r²SCAN+U+rVV10 run on monoclinic Mn3O8Te2 (space group #5) finished: calculated minimum direct energy gap = 1.31 eV
r2SCAN run on orthorhombic calcium iridate (space group #62) finished: calculated minimum direct energy gap = 0.28 eV
HSE06 run on BaO (space group P63/mmc) finished: calculated minimum direct energy gap = 3.50 eV; vs experiment: BaO (NaCl type, Fm-3m): smallest direct gap = 3.98 eV (single crystal, 2 K, direct gap at X point)
HSE06 run on orthorhombic ordered MgTe0.75S0.25 (space group #25) finished: calculated minimum direct energy gap = 2.73 eV, calculated fundamental gap including spin–orbit effects = 2.55 eV
HSE06 run on Al2SeS (space group R3m) finished: calculated minimum direct energy gap = 3.37 eV, calculated fundamental gap including spin–orbit effects = 2.51 eV, calculated density = 2.60 g/cm3, energy relative to competing phases = 13 meV/atom
HSE06 run on orthorhombic BeCd3O4 (space group #31) finished: calculated minimum direct energy gap = 1.85 eV, calculated density = 6.47 g/cm3, energy relative to competing phases = 75 meV/atom
HSE06 run on orthorhombic GeNa2O4Zn (space group #33) finished: calculated minimum direct energy gap = 4.53 eV
HSE06 run on rhombohedral GdO24Sc15 (space group #148) finished: calculated minimum direct energy gap = 5.56 eV
r2SCAN run on monoclinic F6KNaRbTl (space group #14) finished: calculated minimum direct energy gap = 4.36 eV
HSE06 run on Ba2CuAgAs2 (space group Pmma) finished: calculated minimum direct energy gap = 0.44 eV, calculated fundamental gap including spin–orbit effects = 0.34 eV
r2SCAN run on orthorhombic Ba2Cs2HfNb2O10 (space group #42) finished: calculated minimum direct energy gap = 2.97 eV
HSE06 run on orthorhombic zinc silicon nitride (space group #33) finished: calculated minimum direct energy gap = 5.17 eV
r2SCAN run on calcite-type zinc carbonate finished: calculated minimum direct energy gap = 5.34 eV
HSE06 run on hexagonal As3NaSi3 (space group #176) finished: calculated minimum direct energy gap = 1.61 eV
HSE06 run on rhombohedral Cu2LuO4Y (space group #166) finished: calculated minimum direct energy gap = 4.06 eV
HSE06 run on Mg3ZnO4 (space group Pmn21) finished: calculated minimum direct energy gap = 4.52 eV
HSE06 run on Rb2HgSe (space group Fm-3m) finished: calculated minimum direct energy gap = 2.78 eV, calculated fundamental gap including spin–orbit effects = 2.49 eV
HSE06 run on orthorhombic Li2PtS2 (space group #36) finished: calculated minimum direct energy gap = 2.66 eV, calculated fundamental gap including spin–orbit effects = 2.00 eV
HSE06 run on ZnBeGeSiN4 (space group Pmn21) finished: calculated minimum direct energy gap = 4.67 eV, calculated density = 4.96 g/cm3, energy relative to competing phases = 47 meV/atom
HSE06 run on Ba3Si4Se (space group R3c) finished: calculated minimum direct energy gap = 1.80 eV, calculated fundamental gap including spin–orbit effects = 1.78 eV
r²SCAN+rVV10 run on CsIn2GaSb2Te2 (space group I-4m2) finished: calculated minimum direct energy gap = 0.52 eV
HSE06 run on orthorhombic GaS3Sc (space group #36) finished: calculated minimum direct energy gap = 2.69 eV
HSE06 run on LiBe2BO4 (space group Pmn21) finished: calculated minimum direct energy gap = 9.91 eV, calculated density = 2.98 g/cm3, energy relative to competing phases = 7 meV/atom
r²SCAN+U+rVV10 run on monoclinic cuprous oxide (space group #12) finished: calculated minimum direct energy gap = 1.02 eV; vs experiment: Cu2O (cuprite, Pn-3m): band gap = 2.17 eV (single crystal, 1.2 K, optical absorption)